Calculated properties

GaIn3As4 (space group P2/m), at 1.5 GPa; HSE06; theoretical bandgap energy 0.00 eV; vs lab value: In0.75Ga0.25As (alloy, F-43m) at ambient pressure: band gap 0.57 eV (12 K, band-to-band photoluminescence peak)
pyrophyllite dehydroxylate (Al2Si4O11); GW (G0W0 from r²SCAN); theoretical bandgap energy 7.44 eV
CaPtSn2Si (space group I4mm, #107); PBEsol; theoretical bandgap energy 0.00 eV
Pb2BiSbSe5 (space group Cm, #8); HSE06; theoretical bandgap energy 0.94 eV
Mg4HgO5 (space group I4/m); mTASK; theoretical bandgap energy 1.76 eV
InAlO3 (space group R3m, #160), (11-20) biaxial strain, ε = -1.2%; LAK; theoretical bandgap energy 3.09 eV
LaYTa2O8 (space group P2), -1.2% biaxial strain in the (001) plane; MGGAC; theoretical bandgap energy 4.67 eV
BaCaZnAs2 (space group Cmc2_1, #36); HSE06; theoretical bandgap energy 1.09 eV
wurtzite CdSe (space group P63mc), +1% biaxial strain in the (10-10) plane; HSE06; theoretical bandgap energy 1.50 eV; vs lab value: unstrained CdSe (P63mc): band gap 1.7 eV (bulk)
Bi3ScS3Te3 (space group Pm, #6); LDA; theoretical bandgap energy 0.87 eV
CaCuTeF (space group P4/nmm, #129), (001) biaxial strain, ε = +1.5%; LAK; theoretical bandgap energy 2.22 eV
Ba4Mg2CuAuSn4 (space group Imm2, #44); PBEsol; theoretical bandgap energy 0.00 eV